Calculated properties

In experiments on ScPt (Pm-3m), the formation enthalpy is -209.6 kJ/mol. B3LYP predicts that B2 ScPt (Pm-3m, no. 221) has an E_form of -1.5 eV per atom.
Measurements on PtS (P42/mmc) find a = 3.469, c = 6.109 Å (tetragonal, B17). revPBE predicts that PtS (P42/mmc) has a cell length a of 3.557 Å and a lattice parameter c of 6.123 Å.
Measurements on BaSe (Fm-3m) find a band gap of 3.42 eV (NaCl type, single crystal, 2 K, indirect, X conduction band to Γ valence band). revTPSS predicts that rock-salt BaSe (Fm-3m) has a calculated energy gap of 2.1 eV.
As measured, CsCuZrS3 (Cmcm) has a = 3.781 Å (single crystal, 293 K, single-crystal X-ray diffraction, on the paper's own axes). revTPSS predicts that CsCuZrS3 (Cmcm, no. 63) has a cell length a of 3.761 Å, a b of 15.536 Å and a lattice parameter c of 9.765 Å.
PBE, Reuss's bound, as under hydrostatic pressure gives PbFeO(BO3) (Pnma, no. 62) an incompressibility of 28 GPa.
LAK predicts that infinite-layer LaNiO2 has a volume per atom of 14 Å^3/atom.
MS2 predicts that CoB (Pnma, no. 62) has an E_form of -0.2 eV per atom.
DFT (PBEsol) predicts that SrMgF4 (P21, no. 4) has a calculated minimum direct energy gap of 6.78 eV.
LC-ωPBE predicts that Ba2BiInS5 (Cmc21, no. 36) (geometry optimized at the r²SCAN+rVV10 level) has a calculated minimum direct energy gap of 7.37 eV.
In the lab, BaFe2Se3 (Pnma) shows a band gap of 0.25 eV (single crystal, 300 K, optical conductivity onset from reflectivity). r2SCAN+rVV10 predicts that BaFe2Se3 (Pnma, no. 62) has a calculated minimum direct energy gap of 1.04 eV.
Measurements on SrO (Fm-3m) find a highest zone-centre phonon of 224.2 cm⁻¹ (TO mode). r2SCAN+rVV10 gives rock-salt SrO (Fm-3m) (remark: without LO-TO splitting) a highest phonon wavenumber at q = 0 (without LO–TO splitting) of 222 1/cm.
r2SCAN meta-GGA gives CrB (Cmcm, no. 63) (remark: in its own antiferromagnetic order) a magnetization M of 0.0 μB/atom.
r2SCAN meta-GGA gives fluorite EuF2 (remark: without LO-TO splitting) a highest phonon wavenumber at q = 0 (without LO–TO splitting) of 287 1/cm.
In experiments on LaOs4Sb12 (Im-3), the Debye temperature is 270 K (single crystal, calorimetric, relaxation calorimetry). SCAN predicts that filled skutterudite LaOs4Sb12 has a speed of sound for longitudinal waves of 4.52 km/s, a transverse elastic wave velocity of 2.54 km/s and a Θ_D of 290 K.
vdW-DF3-opt2 gives monoclinic NiWO4 (remark: in its own antiferromagnetic order) a magnetization M of 0.0 μB/atom.
MS2 predicts that Mo has a magnetization M of 0.0 μB/atom.
As measured, KI (Fm-3m) has a refractive index of 1.7184 (cubic, at 405 nm). r2SCAN+rVV10 with independent particles and r2SCAN+rVV10's gap, at long wavelengths gives KI (Fm-3m) (on the r2SCAN+rVV10 structure) a refractive index n of 1.75 and an optical anisotropy Δn of 0.000.
When GdAl2 (Fd-3m) is measured, the C11 is 169.3 GPa (4 K, measured elastic constants) and the C12 is 34.92 GPa (4 K, measured elastic constants). HSEsol gives GdAl2 (Fd-3m) an isotropic shear modulus of 69.5 GPa, a Young's modulus of a randomly oriented polycrystal of 164 GPa, a ν (polycrystalline) of 0.178, an elastic constant C11 of 185 GPa, an elastic constant C12 of 34.4 GPa and an elastic constant C13 of 34.4 GPa.
As measured, B4C (R-3m) has a bulk modulus of 255 GPa. revPBE predicts that B4C (Cm, no. 8) has an incompressibility of 231 GPa.
Experimentally, ZnS (F-43m) has a longitudinal speed of sound of 5.31 km/s (sphalerite, mean value for mineral), a transverse speed of sound of 2.78 km/s (from the shear modulus and density) and a Debye temperature of 315 K (cubic, 300 K). DFT-LDA predicts that zincblende ZnS (F-43m, no. 216) has a speed of sound for longitudinal waves of 5.59 km/s, a transverse elastic wave velocity of 2.93 km/s and a Θ_D of 364 K.
HSEsol predicts that CuCrO2 (R-3m) (remark: in its own antiferromagnetic order) has a magnetization M of 0.0 μB/atom.
DFT (PBEsol) predicts that pyrite-type RhSe2 has a magnetization M of 0.0 μB/atom.
When Si3N4 (Fd-3m) is measured, the band gap is 4.8 eV (c (cubic)). QSGW gives gamma-Si3N4 (Fd-3m) (on the r2SCAN structure) a calculated energy gap of 6.3 eV.
Measurements on Ni3V2O8 (Cmce) find an ordered moment of 2.4 μB (single crystal, for Ni, 0.1 K, single-crystal neutron diffraction). rev-vdW-DF2 gives kagome-staircase Ni3V2O8 a Ni spin moment of 1.45 μB.